Simulation summary

The (100) surface of orthorhombic ZrGeO4 (zirconium germanate) [Cmmm, orthorhombic] (6.5 Å thick film) was studied in HSE06@PBE, where its computed electronic band gap equals 3.4 eV.
A neutral Li interstitial in YSc5N6 [P-3m1] (36-atom cell, from the pure elements) was studied in optB86b-vdW (remark: doubtful: it includes the strain energy of another functional's geometry), where its energy of formation equals 2.1 eV.
Platinum substituting for manganese in orthorhombic Li3MnO2F2 [Cmmm, orthorhombic] (site fraction 1/4) was studied in HSE03, where its computed largest gap near EF equals 1.205 eV, its computed HOMO-LUMO energy gap ΔEHL equals 0.278 eV, its total magnetic moment per cell equals 3 Bohr magnetons and its largest local magnetic moment (spin contribution) equals 3.717 Bohr magnetons.
Within PBEsol+D3, tetragonal In3P2As [I-4m2, tetragonal] is found to have a computed electronic band gap of 0.0 eV.
Within PET-OMAD-S (machine-learned potential), bct Sn [I4/mmm] is found to have a V/N of 26 Å^3/atom. Experimentally, it has a volume of 29.51 Å³/atom (diffraction).
Within MACE-MPA-0 (machine-learned potential), the rhombohedral PbSnSTe(11-20) surface [R3m, rhombohedral] (8.8 Å thick film) is found to have a surface energy γ of 0.2 J m⁻².
Within vdW-DF, a sheet of orthorhombic GeS [Pnma] (3 layers) is found to have a computed minimum vertical band gap of 1.561 eV. Measurements on bulk GeS (Pnma) find a smallest direct gap of 1.6 eV (single crystal, room-temperature absorption).
A neutral lead monovacancy (next to 5 S and 1 Se) in tetragonal Pb3S2Se [I4/mmm, tetragonal] (30-atom cell, chemical potentials of the pure elements) was studied in PET-OMat-S (machine-learned potential), where its energy of formation equals 1.8 eV.
orthorhombic Li4GeS2O2 [Cmcm, orthorhombic] was studied in vdW-DF, where its V/N equals 15 Å^3/atom.
Within LDA, rhombohedral AlNbN2 [R-3m, rhombohedral] (remark: doubtful) is found to have a ⟨vF⟩ of 4.597 10⁵ m/s.
triclinic In2PO5 [P-1, triclinic] was studied in GGA-PBEsol, where its a-axis lattice constant equals 5.256 Å, its b-axis lattice constant equals 6.374 Å and its c lattice constant equals 6.829 Å. In experiments on it, a = 5.22, b = 6.322, c = 6.789 Å (crystal structure determination, on the paper's own axes).
monoclinic PbGeS3 [P2_1/c, monoclinic] was studied in rev-vdW-DF2, where its a-axis lattice constant equals 7.242 Å, its b-axis lattice constant equals 10.37 Å, its c lattice constant equals 6.898 Å, its mass density equals 4.996 g/cm^3, its average nearest-neighbor distance equals 2.343 Å and its lattice parameter β (conventional cell) equals 105.1 deg. Experiment gives it a density of 5.05 g/cm³ (monoclinic).
hexagonal La2Zn6Ge3 [P-62m, hexagonal] was studied in LDA (remark: doubtful: it includes the strain energy of another functional's geometry), where its formation energy per atom equals -0.5 eV per atom.
Within HSE06@PBE, the (110) surface of cubic MgO (magnesium oxide) [F-43m, cubic] (8.0 Å thick film) is found to have a CBM depth below vacuum of 2.3 eV. Experimentally, MgO (Fm-3m) has an electron affinity of 1 eV.
The (11-20) surface of In4NPAs2 [R3m] (4.1 Å film) was studied in PET-OMat-S (machine-learned potential), where its surface energy γ equals 0.3 J m⁻².
Within GGA-PBEsol, a (11-20) surface slab of TaN (tantalum nitride) (≈10 Å thick, Ta → V substitution at the outermost Ta sites) is found to have a work function of 4.1 eV.